compound, symmetry, case, method, remark, result, expt.
Al2NiLu, "Cmcm, #63", "(001) surface plane, 13.5 Å thick layer", BLYP, -, work function 3.4 eV, -
MgZn3O4, I4/mmm, "(100) surface, 10.6 Å film", DFT-HSE06, -, theoretical smallest direct gap 3.268 eV, "MgZn3O4 (alloy, P63mc): band gap 3.83 eV (film, optical absorption)"
Sc6GeS5, C2/m, "(010) surface, 16.5 Å film", HSE12s, doubtful: it includes the strain energy of another functional's geometry, surface energy 1.0 J/m2, -
PdSrGe3, "I4mm, #107", "neutral Sr vacancy defect, supercell size: 25 atoms", HSE03, -, density of states within about 0.4 eV of the Fermi level 0.342 states/eV per atom, -
Al2CuAg2, "R3m, #160", "(11-20) surface plane, 8.6 Å thick layer", EAM (force field), -, surface energy 1.2 J/m2, -
SiC, P3m1, "Se substituting for C (site 5 of 5), 1 in 20", MACE-MPA-0 (machine-learned potential), -, substitution energy 2.9 eV, -
Pd2Pt7, "P-31m, #162", "(0001) surface plane, 20.3 Å thick layer", MS-PBEl, -, density of states within about 0.2 eV of the Fermi level 1.924 states/eV per atom, -
La2AlGe2, P4/mbm, "neutral Al-on-Ge antisite, 30-atom cell, from the pure elements", DFT (LDA), doubtful: it includes the strain energy of another functional's geometry, formation energy 0.6 eV, -